Simulation summary

Formula & Symmetry & System & experiment & Functional & Remark & Maximum zone-center phonon frequency (no LO-TO splitting) [cm-1] \\
\hline
In5PAs4 & Imm2 & - & - & PBEsol & without LO-TO splitting & 307 \\
alpha-lithium oxide & - & [001] axis strained uniaxially by +1.5% & unstrained Li2O (antifluorite, Fm-3m): highest zone-centre phonon = 520 cm⁻¹ (powder, Raman spectroscopy) & BEEF-vdW & without LO-TO splitting & 605 \\
Al2SSeTe & #8 & - & - & PET-OMat-S+D3(BJ) (machine-learned potential) & without LO-TO splitting & 411 \\
Ag3Te2 & P-3m1 & - & - & HSE06 & without LO-TO splitting & 122 \\
SrCu2Sn2 & C2/m & -1% uniaxial strain along [001] & - & HSE06 & without LO-TO splitting & 205 \\
KCaI$_{2}$Br & P1 & - & - & PBEsol & without LO-TO splitting & 203 \\
Cs$_{2}$Ga$_{2}$As$_{2}$O & C2/m & +6.75% [100]/[010] shear strain & - & r2SCAN & without LO-TO splitting & 638 \\
ZrSn$_{2}$S$_{5}$Se & P3m1 & biaxially strained by +1.6% in the (0001) plane, cell otherwise fixed & - & r2SCAN+D3(BJ) & without LO-TO splitting & 342 \\
VW & Fd$\bar{3}$m & fixed TaW cell & - & optPBE-vdW & without LO-TO splitting & 211 \\
LaSc4 & I4/mmm & - & - & SevenNet-l3i5 (machine-learned potential) & without LO-TO splitting & 178 \\
TiVTaS$_{6}$ & P3m1 & fixed TiSnTaS$_{6}$ cell & - & rVV10 & without LO-TO splitting & 339 \\
ordered Sn$_{0.375}$Si$_{0.625}$ & R3m & pressure: 2 GPa & - & MACE-MPA-0 (machine-learned potential) & without LO-TO splitting & 415 \\
vanadium diboride & R$\bar{3}$m & [0001] axis strained uniaxially by -0.8% & - & r2SCAN & without LO-TO splitting & 986 \\
ScLiZnAl & F$\bar{4}$3m & - & - & PBEsol+SOC & without LO-TO splitting & 407 \\
Ta$_{3}$VN$_{2}$ & P3m1 & - & - & PET-OMat-S (machine-learned potential) & without LO-TO splitting & 565 \\
Sr$_{2}$RuInO$_{6}$ & Fm$\bar{3}$m & - & - & SevenNet-0 (machine-learned potential) & not the ground state; without LO-TO splitting & 774 \\